Simulation summary

| formula | space group | system | theory | result | measured |
|---|---|---|---|---|---|
| Pt$_2$GaB | Amm2, No. 38 | - | DFT-PBE | total magnetic moment per atom 0.00 Bohr magnetons per atom | - |
| OsBe$_2$H$_6$ | Fm$\bar{3}$m, No. 225 | - | DFT-r2SCAN | V/N 6.3 Å³/atom | - |
| RbMgScF6 | F-43m | - | DFT-r2SCAN | total magnetic moment per atom 0.00 Bohr magnetons per atom | - |
| sodium hexafluoroplumbate(110) slab | Immm, No. 71 | - | r2SCAN+rVV10 | ionisation potential from a semi-local functional 9.47 eV; electron affinity E$_{ea}$ calculated with a semilocal XC functional 6.54 eV | - |
| Si: the Si(001) surface with 2 Sn and 1 H added, structure 9cb0a8 | - | - | DFT-r2SCAN | energy change from the start -0.40 eV | - |
| GaP with 30% GaAs, doped with 10^19.6 cm⁻³ Be, grown at 900 °C with anion share 0.75 and 10^−1 bar of hydrogen, annealed at 550 °C | - | - | HSE (33% exact exchange) with charged-cell correction | acceptor ionisation energy 0.0336 eV | - |
| matlockite-type bismuth oxyiodide | - | - | HSE06+D3 | calculated energy band gap 2.43 eV | band gap = 1.78 eV (p-type) |
| Na$_3$ScBr$_6$ | P$\bar{3}$1c, No. 163 | - | DFT-HSE06 | V/N 30.8 Å³/atom | volume = 29.78 Å³/atom (diffraction) |
| Rb$_3$MoO$_4$(OH) | Cc, No. 9 | - | DFT-r2SCAN | crystallographic density D$_x$ 3.83 g/cc; energy relative to competing phases 12 meV per atom; cohesive energy E$_c$ 4.44 eV/atom | - |
| half-Heusler NbRuSb(110) slab | - | - | r2SCAN+rVV10 | surface formation energy 2.23 J/m^2 | - |
| Pt5GaP | P4/mmm | (001) surface | DFT-r2SCAN | surface formation energy 1.41 J/m^2 | - |
| Cs3S5 | P1 | - | r2SCAN+rVV10 | ΔE$_f$ -0.94 eV/atom | - |